Relaxed structures from a DFT study of Er on Ga's site in GaSb (F-43m); neutral, Er relaxed off the site, like an interstitial beside a vacancy

They can include metastable forms, forms that only their symmetry keeps from distorting, and reference structures, such as a clean host or a free molecule. Many lattices were held, and may come from another functional.

A supercell with the defect (1 Er, 31 Ga and 32 Sb atoms), relaxed in r2SCAN:
64
Lattice="0 12.2716 0 -12.2716 0 0 0 0 12.2716" pbc="T T T"
Ga -6.143 0.022 0.023
Ga -3.072 3.098 0.007
Ga -12.247 6.13 0.025
Ga -9.174 9.199 0.006
Ga -9.298 2.972 0.109
Ga -3.136 9.133 0.206
Sb -10.958 1.314 1.315
Sb -4.59 1.545 1.545
Sb -7.706 4.567 1.531
Sb -10.725 7.683 1.548
Sb -1.505 4.589 1.556
Sb -4.695 7.579 1.581
Sb -7.685 10.765 1.555
Sb -1.487 10.783 1.6
Ga -9.297 0.109 2.974
Ga -12.164 2.973 2.973
Ga -3.072 0.006 3.095
Ga -6.143 3.071 3.069
Ga -9.202 6.127 3.071
Ga -3.048 6.119 3.079
Ga -12.265 9.201 3.098
Ga -6.154 9.224 3.08
Sb -7.705 1.533 4.567
Sb -1.506 1.554 4.586
Sb -10.743 4.566 4.567
Sb -4.601 4.601 4.602
Sb -7.669 7.669 4.602
Sb -1.535 7.676 4.613
Sb -4.597 10.739 4.613
Sb -10.716 10.767 4.587
Ga -12.249 0.023 6.129
Ga -9.203 3.07 6.129
Ga -3.048 3.079 6.118
Ga -6.137 6.133 6.135
Ga -0.022 6.082 6.081
Ga -9.193 9.223 6.117
Ga -6.192 12.252 6.081
Ga -3.068 9.205 6.155
Sb -4.695 1.581 7.578
Sb -10.692 7.578 7.578
Sb -10.727 1.545 7.682
Sb -7.67 4.601 7.67
Sb -1.534 4.613 7.675
Sb -4.601 7.67 7.671
Sb -7.659 10.737 7.674
Sb -1.513 10.756 7.69
Ga -3.138 0.204 9.133
Ga -12.066 9.134 9.136
Ga -9.177 0.004 9.199
Ga -12.265 3.098 9.2
Ga -6.155 3.079 9.225
Ga -9.192 6.118 9.223
Ga -3.067 6.154 9.206
Ga -6.116 9.205 9.204
Sb -4.598 4.613 10.739
Sb -7.659 7.675 10.737
Sb -7.687 1.553 10.765
Sb -1.491 1.602 10.781
Sb -10.715 4.588 10.768
Sb -1.513 7.688 10.758
Sb -10.671 10.783 10.786
Sb -4.581 10.756 10.758
Er -1.323 10.951 10.949
Ga -6.191 6.082 12.251

A supercell with the defect (1 Er, 107 Ga and 108 Sb atoms), relaxed in r2SCAN:
216
Lattice="0 18.4074 0 -18.4074 0 0 0 0 18.4074" pbc="T T T"
Ga -12.289 0.002 0.001
Ga -6.126 0.027 0.027
Ga -9.209 3.07 0.01
Ga -3.078 3.107 0
Ga -12.288 6.119 0.008
Ga -6.147 6.148 0.003
Ga 0.002 6.119 0.001
Ga -15.338 9.198 0.01
Ga -9.219 9.189 0.004
Ga -3.061 9.199 0.005
Ga -18.38 12.281 0.027
Ga -12.259 12.261 0.003
Ga -15.3 15.33 0
Ga -9.208 15.346 0.005
Ga -15.422 2.985 0.106
Ga -3.134 15.273 0.208
Sb -17.074 1.333 1.334
Sb -10.749 1.536 1.536
Sb -4.583 1.548 1.549
Sb -13.826 4.581 1.527
Sb -7.67 4.603 1.538
Sb -16.872 7.659 1.536
Sb -10.75 7.657 1.536
Sb -4.598 7.667 1.537
Sb -13.804 10.738 1.538
Sb -7.691 10.717 1.544
Sb -1.527 10.737 1.536
Sb -16.859 13.824 1.549
Sb -10.741 13.809 1.537
Sb -7.67 16.88 1.536
Sb -1.508 4.583 1.555
Sb -4.687 13.72 1.597
Sb -13.825 16.9 1.555
Sb -1.491 16.917 1.61
Ga -15.422 0.107 2.984
Ga -18.3 2.985 2.984
Ga -9.209 0.01 3.069
Ga -3.078 0.001 3.106
Ga -12.284 3.073 3.072
Ga -6.132 3.075 3.074
Ga -15.335 6.123 3.072
Ga -9.207 6.135 3.07
Ga -3.052 6.127 3.061
Ga -18.397 9.198 3.069
Ga -12.273 9.201 3.07
Ga -6.133 9.197 3.07
Ga -3.051 12.248 3.097
Ga -15.333 12.276 3.074
Ga -9.211 12.274 3.07
Ga 0.001 15.33 3.106
Ga -12.28 15.355 3.061
Ga -6.159 15.356 3.097
Sb -13.826 1.527 4.582
Sb -7.67 1.537 4.604
Sb -1.508 1.554 4.584
Sb -16.881 4.581 4.582
Sb -10.74 4.601 4.602
Sb -4.593 4.604 4.605
Sb -13.806 7.667 4.602
Sb -7.671 7.668 4.604
Sb -1.532 7.668 4.603
Sb -16.87 10.738 4.604
Sb -10.74 10.736 4.604
Sb -4.605 10.725 4.614
Sb -13.803 13.814 4.605
Sb -7.682 13.802 4.614
Sb -1.532 13.795 4.626
Sb -16.853 16.9 4.584
Sb -10.739 16.876 4.603
Sb -4.613 16.876 4.626
Ga -12.288 0.009 6.118
Ga -6.147 0.003 6.148
Ga 0.002 0.002 6.118
Ga -15.335 3.073 6.122
Ga -9.207 3.071 6.134
Ga -3.052 3.061 6.127
Ga -18.398 6.119 6.118
Ga -12.271 6.136 6.136
Ga -6.133 6.134 6.133
Ga -15.336 9.201 6.134
Ga -9.203 9.204 6.136
Ga -3.062 9.198 6.142
Ga -18.404 12.261 6.148
Ga -12.273 12.274 6.133
Ga -6.136 12.271 6.139
Ga -9.209 15.345 6.142
Ga -3.066 15.342 6.146
Ga -15.346 15.355 6.127
Sb -16.872 1.536 7.66
Sb -10.75 1.536 7.658
Sb -4.598 1.536 7.667
Sb -13.806 4.601 7.668
Sb -7.671 4.603 7.668
Sb -1.532 4.602 7.669
Sb -16.872 7.657 7.658
Sb -10.738 7.67 7.671
Sb -4.603 7.669 7.67
Sb -13.804 10.736 7.668
Sb -7.67 10.737 7.673
Sb -1.534 10.735 7.68
Sb -16.871 13.809 7.667
Sb -10.738 13.805 7.67
Sb -4.603 13.805 7.672
Sb -13.806 16.876 7.669
Sb -7.672 16.874 7.68
Sb -1.528 16.88 7.669
Ga -15.338 0.01 9.198
Ga -9.219 0.005 9.188
Ga -3.061 0.006 9.199
Ga -18.397 3.07 9.198
Ga -12.273 3.071 9.2
Ga -6.133 3.071 9.196
Ga -15.336 6.135 9.2
Ga -9.203 6.137 9.203
Ga -3.062 6.143 9.198
Ga -18.402 9.189 9.188
Ga -12.271 9.204 9.203
Ga -6.134 9.204 9.203
Ga -15.337 12.274 9.196
Ga -9.203 12.274 9.203
Ga -3.069 12.277 9.208
Ga -18.402 15.346 9.199
Ga -12.265 15.345 9.198
Ga -6.131 15.339 9.208
Sb -13.804 1.537 10.738
Sb -7.691 1.543 10.717
Sb -1.527 1.535 10.738
Sb -16.87 4.603 10.738
Sb -10.74 4.603 10.737
Sb -4.605 4.614 10.726
Sb -13.804 7.668 10.737
Sb -7.67 7.672 10.738
Sb -1.534 7.679 10.736
Sb -16.864 10.717 10.717
Sb -10.736 10.737 10.738
Sb -4.6 10.739 10.74
Sb -13.794 13.802 10.726
Sb -7.669 13.807 10.74
Sb -1.531 13.817 10.739
Sb -16.872 16.88 10.738
Sb -10.728 16.874 10.736
Sb -4.591 16.877 10.739
Ga -3.051 3.098 12.247
Ga -0.015 12.231 12.23
Ga -15.309 15.356 12.247
Ga -6.176 18.392 12.23
Ga -18.38 0.027 12.281
Ga -12.259 0.003 12.26
Ga -15.333 3.075 12.275
Ga -9.211 3.071 12.273
Ga -18.404 6.148 12.26
Ga -12.273 6.134 12.274
Ga -6.136 6.14 12.27
Ga -15.337 9.197 12.273
Ga -9.203 9.204 12.273
Ga -3.069 9.208 12.276
Ga -12.267 12.271 12.27
Ga -6.139 12.268 12.267
Ga -9.199 15.339 12.276
Ga -3.067 15.341 12.286
Sb -4.687 1.596 13.721
Sb -16.811 13.72 13.721
Sb -16.859 1.548 13.825
Sb -10.741 1.536 13.81
Sb -13.803 4.604 13.815
Sb -7.682 4.614 13.803
Sb -1.532 4.626 13.795
Sb -16.871 7.667 13.81
Sb -10.738 7.669 13.805
Sb -4.603 7.672 13.805
Sb -13.794 10.725 13.803
Sb -7.669 10.739 13.808
Sb -1.531 10.739 13.817
Sb -10.736 13.805 13.805
Sb -4.602 13.805 13.806
Sb -13.782 16.876 13.795
Sb -7.669 16.877 13.817
Sb -1.517 16.89 13.828
Ga -15.3 0.001 15.329
Ga -9.208 0.006 15.346
Ga -3.134 0.209 15.272
Ga 0.001 3.107 15.329
Ga -9.209 6.143 15.345
Ga -3.066 6.146 15.341
Ga -18.402 9.199 15.346
Ga -12.265 9.198 15.345
Ga -6.131 9.208 15.338
Ga -9.199 12.277 15.338
Ga -3.067 12.286 15.34
Ga -18.198 15.273 15.272
Ga -12.261 15.342 15.341
Ga -6.121 15.341 15.34
Ga -12.28 3.061 15.354
Ga -6.159 3.098 15.356
Ga -15.346 6.127 15.354
Ga -15.309 12.248 15.356
Sb -7.67 1.535 16.881
Sb -13.825 1.554 16.9
Sb -1.491 1.609 16.917
Sb -16.853 4.583 16.9
Sb -10.739 4.602 16.876
Sb -4.613 4.626 16.877
Sb -13.806 7.668 16.876
Sb -7.672 7.679 16.874
Sb -1.528 7.668 16.881
Sb -16.872 10.737 16.881
Sb -10.728 10.735 16.874
Sb -4.591 10.739 16.878
Sb -13.782 13.795 16.877
Sb -7.669 13.817 16.878
Sb -1.517 13.827 16.891
Sb -16.798 16.917 16.917
Sb -10.74 16.88 16.881
Sb -4.58 16.89 16.891
Er -1.311 17.096 17.096
Ga -6.176 12.231 18.391

A supercell with the defect (1 Er, 31 Ga and 32 Sb atoms), relaxed in HSE06 with r2SCAN's correction to the forces for the k-mesh:
64
Lattice="0 12.2056 0 -12.2056 0 0 0 0 12.2056" pbc="T T T"
Ga -6.106 0.022 0.023
Ga -3.056 3.085 0.013
Ga -12.183 6.101 0.024
Ga -9.12 9.151 0.013
Ga -9.245 2.96 0.108
Ga -3.124 9.083 0.208
Sb -10.892 1.311 1.313
Sb -4.566 1.539 1.538
Sb -7.663 4.546 1.524
Sb -1.495 4.568 1.55
Sb -10.667 7.644 1.539
Sb -4.665 7.539 1.582
Sb -7.637 10.711 1.551
Sb -1.496 10.712 1.612
Ga -9.243 0.11 2.964
Ga -12.099 2.959 2.961
Ga -3.06 0.013 3.088
Ga -6.111 3.056 3.054
Ga -9.152 6.097 3.056
Ga -3.026 6.087 3.071
Ga -12.194 9.149 3.088
Ga -6.118 9.177 3.07
Sb -7.659 1.527 4.548
Sb -10.682 4.544 4.544
Sb -1.496 1.548 4.569
Sb -4.574 4.578 4.578
Sb -7.627 7.63 4.579
Sb -1.521 7.636 4.597
Sb -10.657 10.712 4.569
Sb -4.57 10.684 4.596
Ga -12.185 0.021 6.103
Ga -9.152 3.056 6.097
Ga -3.028 3.068 6.089
Ga -6.103 6.101 6.102
Ga -0.013 6.053 6.055
Ga -9.139 9.177 6.087
Ga -3.047 9.158 6.129
Ga -6.152 12.192 6.056
Sb -4.662 1.58 7.543
Sb -10.625 7.541 7.543
Sb -10.668 1.539 7.641
Sb -7.626 4.579 7.631
Sb -1.521 4.595 7.636
Sb -4.575 7.63 7.631
Sb -7.612 10.683 7.635
Sb -1.504 10.701 7.662
Ga -9.119 0.014 9.148
Ga -3.117 0.209 9.089
Ga -12.192 3.087 9.149
Ga -11.996 9.088 9.088
Ga -6.116 3.069 9.178
Ga -9.135 6.089 9.18
Ga -3.047 6.128 9.159
Ga -6.078 9.159 9.158
Sb -7.636 1.55 10.709
Sb -1.484 1.609 10.719
Sb -10.655 4.569 10.71
Sb -4.568 4.595 10.685
Sb -7.61 7.638 10.685
Sb -1.503 7.66 10.703
Sb -10.597 10.722 10.718
Sb -4.547 10.702 10.702
Er -1.291 10.915 10.921
Ga -6.153 6.053 12.193

A supercell with the defect (1 Er, 31 Ga and 32 Sb atoms), relaxed in PBEsol with r2SCAN's correction to the forces for the k-mesh:
64
Lattice="0 12.2541 0 -12.2541 0 0 0 0 12.2541" pbc="T T T"
Ga -6.131 0.024 0.026
Ga -3.048 3.085 0.007
Ga -12.227 6.126 0.026
Ga -9.169 9.206 0.007
Ga -9.295 2.956 0.124
Ga -3.099 9.154 0.251
Sb -10.978 1.269 1.288
Sb -4.575 1.545 1.543
Sb -7.699 4.56 1.535
Sb -10.712 7.685 1.545
Sb -1.377 10.881 1.534
Sb -1.495 4.583 1.558
Sb -4.679 7.571 1.585
Sb -7.671 10.755 1.561
Ga -9.29 0.111 2.969
Ga -12.144 2.957 2.963
Ga -3.038 0.006 3.074
Ga -6.129 3.066 3.066
Ga -9.195 6.127 3.068
Ga -3.034 6.113 3.083
Ga -12.25 9.223 3.076
Ga -6.139 9.215 3.082
Sb -7.695 1.535 4.56
Sb -1.501 1.56 4.586
Sb -10.726 4.556 4.556
Sb -4.591 4.597 4.597
Sb -7.657 7.661 4.597
Sb -1.521 7.685 4.599
Sb -4.573 10.733 4.599
Sb -10.693 10.755 4.589
Ga -12.229 0.026 6.126
Ga -9.194 3.064 6.127
Ga -3.035 3.087 6.117
Ga -6.13 6.124 6.127
Ga -0.022 6.075 6.072
Ga -9.168 9.216 6.118
Ga -3.061 9.195 6.148
Ga -6.18 12.233 6.074
Sb -4.685 1.591 7.567
Sb -10.662 7.565 7.57
Sb -10.714 1.544 7.684
Sb -7.658 4.595 7.663
Sb -1.527 4.612 7.683
Sb -4.594 7.66 7.659
Sb -7.645 10.727 7.681
Sb -1.512 10.741 7.679
Ga -3.121 0.231 9.137
Ga -12.022 9.132 9.137
Ga -6.146 3.076 9.221
Ga -0.004 3.079 9.212
Ga -9.175 6.106 9.223
Ga -3.063 6.155 9.202
Ga -6.099 9.193 9.2
Ga -9.179 12.251 9.21
Sb -4.58 4.603 10.727
Sb -7.65 7.675 10.726
Sb -1.51 7.686 10.748
Sb -4.567 10.743 10.748
Sb -1.429 1.549 10.837
Sb -7.678 1.553 10.758
Sb -10.699 4.576 10.762
Sb -10.706 10.826 10.84
Er -1.394 10.86 10.843
Ga -6.181 6.074 12.234
